At the DFT-PBE level, Co$_{2}$MnS$_{4}$ (Imma) shows a volumetric mass density of 4.71 g cm⁻³, an energy relative to the most stable decomposition products of 23 meV/atom, a cohesive energy of the solid of 4.24 eV atom⁻¹ and a total DOS at the Fermi energy of 0.60 per eV per atom.

At the an optimally tuned hybrid (PBE-based, with a spin-orbit correction) level, Ta$_{3}$SBr$_{7}$ (Cm) shows a computed lowest direct band gap minus fundamental band gap from the optimally tuned hybrid of 0.02 eV.

According to DFT-PBE, ScCrHfO$_{5}$ (Cc) has an average volume per atom of 11.9 Å³ per atom.

At the an independent-particle absorption spectrum (r2SCAN, shifted to HSE06's gap) level, CaCO$_{3}$ (P3$_{2}$21) (gap: HSE06, wavelength: 589, thickness: 500) shows an Abbe coefficient of 66.9.

According to DFT-HSE06, Sr2ZnN2 (I4/mmm) has a magnetization M of 0.00 μB/atom.

At the r2SCAN+rVV10 level, AgTaO$_{3}$ (Cmcm) shows an average volume per atom of 12.3 Å³ per atom. Measurements on AgTaO3 (R3c) find a volume of 12.10 Å³/atom (diffraction).

At the DFT-HSE06 level, Tm4BeS7 (P63) shows a formation energy of -2.05 eV atom⁻¹.

At the r2SCAN+U level, Mg$_{2}$MnO$_{3}$ (P2/c) shows a volumetric mass density of 4.25 g cm⁻³.

At the DFT-HSE06 level, Au$_{3}$SeBr (R3m) shows a computed band gap of 3.02 eV.

At the DFT-PBE level, Pt$_{2}$P (I4/mmm) shows a formation energy of -0.27 eV atom⁻¹.

According to DFT-PBE, Ba$_{2}$BiScO$_{6}$ (R$\bar{3}$) has a magnetization M of 0.00 μB/atom.

According to DFT-r2SCAN, spinel CdMn$_{2}$O$_{4}$ has a largest atomic magnetic moment of 3.25 μB, a magnetization of 0.00 T and an energy advantage of parallel spin alignment over the best alternative arrangement of -61 meV per magnetic atom.